monoclinic VNiP₂S₆ in C2; DFT-PBE; net spin moment 0.10 μ_B/atom
tetragonal TiNbCo₆ in P4/mmm; SevenNet-l3i5 (machine-learned potential) (remark: without LO-TO splitting); highest Γ-point phonon frequency 249 cm^-1
orthorhombic Co₃Pt₃Al₂ in Fmmm; DFT-r2SCAN; calculated band gap 0.00 eV
orthorhombic HfNb₃O₈ in Immm, at p = 3 GPa; DFT-PBE; length of lattice vector a 6.091 Å; lattice parameter b 6.835 Å; cell length c 6.937 Å; mass per unit volume 6.730 g/cc; nearest-neighbor distance averaged over all atoms 2.039 Å
tetragonal Fe₄AsPCl₂ in P4mm, +3% biaxial strain parallel to (001); PBE+D3(BJ); V/N 17.6 Å3/atom
orthorhombic BaSiN₂ in Cmce, uniaxial strain ε = +1% along [010]; PET-OMAD-S (machine-learned potential); V/N 15.1 Å3/atom [observed: unstrained BaSiN2 (Cmce): volume 15.09 Å³/atom (150 K, diffraction)]
orthorhombic GeSi₂O₆ in C222; DFT-PBEsol; calculated band gap 4.24 eV
tetragonal Sr₂Mn₂O₅ in P4/mmm, ferromagnetic order; DFT-PBEsol; V/N 12.1 Å3/atom [observed: Sr2Mn2O5 (Pbam): volume 12.58 Å³/atom (diffraction)]
AgAl3 in P4/mmm, -2% biaxial strain in the (001) plane; DFT-PBE; ε_⊥ (normal to the (001) plane) 1.149 %
tetragonal W₃ZrGeSi₇ in I4mm; PET-OMAD-S (machine-learned potential); B_0 188 GPa
trigonal YGaAl₂N₄ in P3m1, cell parameters taken from ScGaAl₂N₄; DFT-r2SCAN; hole eff. mass (directional harmonic avg.) 0.802 mₑ
rhombohedral CdSi₂ in R3̄m; r²SCAN+D4 (remark: doubtful: it includes the strain energy of another functional's geometry); heat of formation 0.32 eV per atom